Simulation summary

At the DFT-PBEsol level, the (100) face of monoclinic NiAl (nickel monoaluminide) in No. 12 (21.4 Å thick film) shows an electronic DOS in a window of about ±0.2 eV centered on the Fermi energy of 0.561 states/eV per atom.
At the DFT (LDA) level, the point defect V(Zn)× in tetragonal MgZn2O3 in No. 119 (30-atom supercell, referenced to the pure elements) (remark: doubtful: it includes the strain energy of another functional's geometry) shows a formation enthalpy of 6.1 eV.
At the PBE+D3(BJ) level, a two-dimensional (2D) nanosheet of orthorhombic GaSBr in No. 59 (layer count 1) shows an ionization energy of 6.3 eV.
At the DFT-PBE level, Ti substituting for Sb (site 1 of 2) in hexagonal GeSb4Te7 in P-3m1 (25% Ti) shows a total spin moment ms of the cell of 1.001 μB and a max. atomic spin moment ms of 0.751 μB.
At the PBE+D3(BJ) level, the point defect Nb(W) in trigonal WMoS2Se2 in No. 164 (substitution level 1/6) (remark: doubtful) shows a calculated maximum gap around the Fermi energy of 0.469 eV. Measurements on WMoS2Se2 (alloy, P63/mmc) find an optical gap of 1.74 eV (nanostructure, UV-Vis absorbance).
At the revPBE level, the (0001) face of hcp metallic lithium (10.0 Å thick film) (remark: doubtful: it includes the strain energy of another functional's geometry) shows an E_surf of 0.5 J m-2.
At the MACE-MPA-0 (machine-learned potential) level, the (10-10) face of Fe2P-type Pt2Ge in No. 189 (5.9 Å thick film) shows an E_surf of 1.3 J m-2.
At the DFT-PBE level, the point defect Al(Ti)× in orthorhombic TiTaAl6 in No. 65 (32-atom supercell, referenced to the pure elements) (remark: doubtful: it includes the strain energy of another functional's geometry) shows a formation enthalpy of 2.6 eV.
According to WC, the (100) surface of SnSi2 in I41/amd (4.1 Å film, hydrogen-capped) has an ionization energy of 4.7 eV.
According to PBE+D3(BJ), the point defect Hg(In) (next to 1 In and 3 Te) in trigonal In3GaTe2Se2 in No. 156 (substitution level 1/12) (remark: doubtful: the moment doesn't fit the electron count, so bands are partly filled on this k-mesh) has a total spin moment ms of the cell of 0.705 μB and a max. atomic spin moment ms of 0.035 μB.
At the RPBE level, the (111) face of Cu3Au-type Pt3Mn (9.1 Å thick film) shows a magnetization M of 1.1 μ_B/atom.
At the RPBE level, the (100) face of orthorhombic TiIrO4 in No. 65 (9.6 Å thick film) (remark: doubtful: it includes the strain energy of another functional's geometry) shows an E_surf of 1.1 J m-2.